## Ga2Ti6C [No. 225]
BEEF-vdW results
density of states within about 0.2 eV of the Fermi level: 1.222 states/eV per atom
spin polarisation near the Fermi level: -28.30 %
largest spin moment on one atom: 0.238 μB

## PtLaAs [No. 109]
DFT-HSE06 results
elastic constant C33: 218.4 GPa
elastic constant C44: 37.83 GPa
Poisson's ratio (Hill average): 0.326
longitudinal speed of sound in a polycrystal: 4.188 km/s
transverse speed of sound in a polycrystal: 2.126 km/s
elastic Debye temperature: 251.1 K

## RbVP2O8 [C2/m]
PET-OMAD-S (machine-learned potential) results
volume: 14.7 Å³/atom
measured: RbVP2O8 (P21/c): volume 14.31 Å³/atom (diffraction)

## TlY2RbSe4 [No. 187], +2% biaxial strain in the (11-20) plane, other dimensions held
LAK results
remark: doubtful
mean electron effective mass: 1.90 m_e

## Mg2Cd3S3Te2 [R3m]
DFT (LDA) results
remark: doubtful: the gap is so narrow that the bands may be crossed or inverted
calculated band gap: 0.02 eV

## Ti3Pt4Bi4 [I-42m]
PET-OMAD-S (machine-learned potential) results
lowest optical phonon at the zone centre (negative if imaginary): 59.90 cm⁻¹

## AgGdMg2 [No. 139], at 4.5 GPa
DFT-PBEsol results
density of states within about 0.4 eV of the Fermi level: 0.876 states/eV per atom
largest spin moment on one atom: 7.160 μB

## CuAg2PS4 [No. 42]
DFT-r2SCAN results
energy relative to the I-4 order: 38.94 meV/atom

## In6IrO12 [No. 148]
DFT-r2SCAN results
lattice constant a: 9.511 Å
lattice constant c: 8.975 Å
density: 7.604 g/cm³
mean distance to the nearest neighbour: 2.030 Å
shortest distance from In to its first shell of neighbours: 2.079 Å
longest distance from In to its first shell of neighbours: 2.274 Å

## Ti4CuAl [P4/mmm], +0.75% biaxial strain in the (110) plane
MACE-MPA-0 (machine-learned potential) results
energy relative to the unstrained cell: 0.636 meV/atom
mean in-plane stress, positive in tension: 0.826 GPa

## PtNi [No. 38], +1% uniaxial strain along [001], other dimensions held
DFT-PBEsol results
calculated band gap: 0.00 eV
measured: unstrained Pt0.5Ni0.5 (alloy, disordered fcc, Fm-3m): band gap 0 eV (a metal, no gap)

## Mo5Ti3 [No. 65]
MACE-MPA-0 (machine-learned potential) results
shear modulus (Hill average): 46.43 GPa
Young's modulus (Hill average): 128.5 GPa
Poisson's ratio (Hill average): 0.384
longitudinal speed of sound in a polycrystal: 5.494 km/s
transverse speed of sound in a polycrystal: 2.382 km/s
elastic Debye temperature: 319.2 K

## W2Zr2N3 [No. 12], +0.8% uniaxial strain along [100]
DFT-r2SCAN results
volume: 12.4 Å³/atom

## SnIn7Pt4Rh2 [No. 6], -1.6% uniaxial strain along [100]
DFT-r2SCAN results
volume: 20.8 Å³/atom

## TiK2Br4I2 [No. 12]
DFT-r2SCAN results
remark: doubtful
hole mass (harmonic mean over directions): 1.332 m_e

## Cs2NaMnH6 [P-3m1], spins 120° spiral
DFT-PBEsol results
net magnetic moment: 0.00 μB/atom

## cubic Rh2CuO4
DFT-HSE06 results
largest spin moment on one atom: 0.419 μB
measured: Rh2CuO4 (I41/amd): ordered moment 0.56 μB (for Cu, reduced by quantum fluctuations, at 4 K, by neutron diffraction, on a powder)

## NiPtCo4Fe4 [No. 38], -1.5% uniaxial strain along [001]
SevenNet-l3i5 (machine-learned potential) results
energy relative to the unstrained cell: 0.806 meV/atom
uniaxial stress, positive in tension: -1.526 GPa

## HfSiO4 [F-43m], -2.4% uniaxial strain along [110]
DFT-r2SCAN results
remark: without LO-TO splitting
highest zone-center phonon frequency: 1093 cm-1
measured: unstrained HfSiO4 (I41/amd): highest zone-centre phonon 1022 cm⁻¹ (powder, Raman spectroscopy)

## CO2 [No. 136], at 8 GPa
LAK results
onset of strong absorption (10 per μm): 8.354 eV
reflectance at 589 nm: 6.267 %
refractive index at 589 nm: 1.668
extinction coefficient at 589 nm: 0.000
refractive index at 193 nm: 1.912
extinction coefficient at 193 nm: 0.000
measured: CO2 (cubic) at ambient pressure: refractive index 1.4 (at 589 nm, solid CO2)

## ordered Sc4.5Al1.5N [No. 164], at 8 GPa
DFT-r2SCAN results
remark: doubtful: the average over energy may be far from the value at the Fermi level itself, and can even change the other way
density of states within about 0.4 eV of the Fermi level: 0.723 states/eV per atom

## NbCs3O4 [No. 121]
DFT-r2SCAN results
bulk modulus: 29 GPa

## CoGe [F-43m]
DFT-r2SCAN results
formation energy: 0.66 eV/atom

## PtSnTi2S8 [No. 156], -2.4% biaxial strain in the (0001) plane
r²SCAN+rVV10 results
energy relative to the unstrained cell: 14.75 meV/atom
mean in-plane stress, positive in tension: -4.857 GPa

## MoS2 [No. 205], at 2 GPa
r²SCAN+rVV10 results
volume: 17.4 Å³/atom
measured: MoS2 (R3m) at ambient pressure: volume 17.61 Å³/atom (diffraction)

## ZrPt2Se6 [C2/m], +1.2% biaxial strain in the (001) plane
HSE06+D3 results
calculated band gap: 1.03 eV

## ordered Hf0.25Zr0.25Ti0.5PdCuGa [No. 121], at 5 GPa
DFT-r2SCAN results
change in volume: -2.911 %

## CeIr3B [Pm-3m]
MACE-MPA-0 (machine-learned potential) results
volume: 15.5 Å³/atom

## monoclinic AgCNS, +3% uniaxial strain along [100]
GW (G0W0 from r²SCAN) results
calculated smallest direct gap: 4.136 eV

## FePbIn2Cl6 [No. 148], -0.8% uniaxial strain along [11-20]
PBEsol+DMFT results
calculated band gap: 2.08 eV

## SnNb3S6 [No. 182]
DFT-r2SCAN results
formation energy: -1.19 eV/atom

## Fe3As [No. 223]
DFT-HSE06 results
density of states within about 0.2 eV of the Fermi level: 0.250 states/eV per atom
spin polarisation near the Fermi level: -39.50 %
largest spin moment on one atom: 3.063 μB